First-principles data

* CdHgSSe (P3m1): DFT (PBEsol) bulk modulus 56 GPa
* Si2GeO6 (Cm): SevenNet-0 (machine-learned potential) bulk modulus 206 GPa
* Cd4La3GdPd8 (R-3m): MACE-MPA-0 (machine-learned potential) bulk modulus 65 GPa
* Cs2AgAuTe2 (P-6m2): DFT (PBEsol) bulk modulus 29 GPa
* cubic InCo4O8 (F-43m): PET-OMat-S (machine-learned potential) bulk modulus 146 GPa
* orthorhombic TeSO4 (Ima2): MACE-MPA-0 (machine-learned potential) bulk modulus 34 GPa
* ScPt2Zn2Ga2 (R-3m): DFT (PBEsol) bulk modulus 135 GPa
* rhombohedral CdZnCsBO3Cl2 (R3): DFT (PBEsol) bulk modulus 30 GPa
* BaGa2Te4 (Cccm): MACE-MPA-0 (machine-learned potential) bulk modulus 19 GPa
* rhombohedral Na3K3As2PH3 (R3): PET-MAD-S 1.6 (machine-learned potential) bulk modulus 19 GPa
* orthorhombic PtIr5Sc6 (Cmmm): DFT (PBEsol) bulk modulus 178 GPa
* triclinic Pd4K5Rb3S4Se4 (P1): MACE-MPA-0+D3(BJ) (machine-learned potential) bulk modulus 31 GPa
* La3YZn3Ga (R3m): DFT (r2SCAN) bulk modulus 52 GPa
* BeNa2SnSe4 (I-42m): DFT (PBEsol) bulk modulus 37 GPa
* monoclinic GaAl5Se6 (Cm): r²SCAN+D3(BJ) bulk modulus 31 GPa
* Pd2SnP (Pnma): DFT (PBEsol) bulk modulus 133 GPa
* monoclinic Zr5YN6 (C2/m): PET-OMat-S (machine-learned potential) bulk modulus 222 GPa
* tetragonal Al5Ni2Ti (I4/mmm): MEAM (force field) (remark: doubtful: it relaxed to a cell whose proportions differ from the given one's by over 8%) bulk modulus 137 GPa
* sphalerite-type cadmium(II) selenide: AFQMC bulk modulus 58 GPa [experiment: CdSe (P63mc): bulk modulus 53.2 GPa (ultrasonics)]
* Gd2S3-type Sc2O3 (Pnma): DFT (PBEsol) bulk modulus 186 GPa [experiment: Sc2O3 (Ia-3): bulk modulus 189 GPa (powder, equation of state)]
* cubic CuCo2Nb (Fm-3m): PET-OMat-S (machine-learned potential) bulk modulus 200 GPa
* orthorhombic TaRbCs2S2Se2 (Fmm2): DFT (r2SCAN) bulk modulus 15 GPa
* monoclinic TiSb3P (Pm): SevenNet-0 (machine-learned potential) bulk modulus 63 GPa
* triclinic Ag2Cu2Pd7Ni (P1): MACE-MPA-0 (machine-learned potential) bulk modulus 134 GPa
* hexagonal Hg4N2ICl (P6_3/mmc): DFT (PBEsol) bulk modulus 58 GPa
* monoclinic Rh2MgCa2 (C2/m): DFT (PBEsol) bulk modulus 69 GPa
* CoAg2Cu (Pmm2): PET-OMat-S (machine-learned potential) bulk modulus 113 GPa
* tetragonal NbTa4Te4 (I4/m): DFT (r2SCAN) (remark: doubtful: it relaxed to a cell whose proportions differ from the given one's by over 8%) bulk modulus 60 GPa
* monoclinic SnGe2SiO8 (P2/m): rigid-ion Morse (force field) bulk modulus 271 GPa
* tetragonal Ga3RhSc4 (P4/mmm): DFT (PBEsol) bulk modulus 97 GPa
* monoclinic AgSbSe3 (C2/m): DFT (PBEsol) bulk modulus 36 GPa
* monoclinic InScZn2K2Cl12 (C2): PET-MAD-S 1.6 (machine-learned potential) bulk modulus 20 GPa